AgAu$_2$Sc$_2$InO$_6$ (#12) | r²SCAN | volume per atom 14.1 Å^3/atom
MnAs$_2$ (#205) | r²SCAN | volume per atom 18.6 Å^3/atom
Ti$_{10}$C$_9$Sb$_2$ (#164) | r²SCAN | volume per atom 12.2 Å^3/atom
arsenic trisulfide (#227) | r2SCAN+rVV10 | volume per atom 31.9 Å^3/atom [measured: As4S6 (P21/c): volume 23.38 Å³/atom (diffraction)]
AuP$_5$O$_{13}$ (#9) | r2SCAN+rVV10 | volume per atom 12.8 Å^3/atom
MgCd3Te4 (I-42m) | r2SCAN+rVV10 | volume per atom 34.3 Å^3/atom
KZr$_4$Ni$_2$P$_3$Te$_2$ (#166) | r²SCAN | volume per atom 20.0 Å^3/atom
high-pressure δ-vanadium pentoxide | r2SCAN+rVV10 | volume per atom 10.1 Å^3/atom [measured: V2O5 (Pmmn): volume 12.80 Å³/atom (292 K, diffraction)]
YMnFeO4 (C2/m) | r²SCAN | volume per atom 12.6 Å^3/atom
PbZrO$_4$ (#7) | r²SCAN | volume per atom 12.6 Å^3/atom
CuAl$_2$Sn$_2$As$_5$ (#5) | r2SCANh | volume per atom 24.2 Å^3/atom
Cu$_6$Be$_{17}$Ga (#160) | r²SCAN | volume per atom 8.9 Å^3/atom
GeSe (Cmcm) | r2SCAN+rVV10 | volume per atom 22.7 Å^3/atom [measured: GeSe (Pnma): volume 22.57 Å³/atom (diffraction)]
Ca8PtGe15O40 (C2) | r2SCANh | volume per atom 10.8 Å^3/atom
gadolinium tantalate (#15) | r²SCAN | volume per atom 12.6 Å^3/atom [measured: GdTaO4 (P2/c): volume 12.61 Å³/atom (diffraction)]
Hf2PbB3 (P-6m2) | r²SCAN | volume per atom 14.0 Å^3/atom
Ce$_2$Ac$_2$O$_7$ (#227) | r2SCAN+rVV10 | volume per atom 16.6 Å^3/atom
Hg$_3$Pd$_2$Ir$_3$Te$_6$ (#63) | GGA-PBEsol | volume per atom 23.5 Å^3/atom
perovskite SrRhO$_3$ (#62) | r²SCAN | volume per atom 12.1 Å^3/atom
arsenic trioxide (#33) | r²SCAN | volume per atom 16.6 Å^3/atom [measured: As2O3 (P21/c): volume 15.30 Å³/atom (diffraction)]
H8Si9C4O15F6 (P1) | r²SCAN | volume per atom 13.3 Å^3/atom
Sr2TiSiO6 (Fm-3m) | r²SCAN | volume per atom 10.8 Å^3/atom
CaY$_2$Sb$_2$Te (#71) | r²SCAN | volume per atom 30.9 Å^3/atom
ScB$_3$C$_3$ (#189) | r²SCAN | volume per atom 10.2 Å^3/atom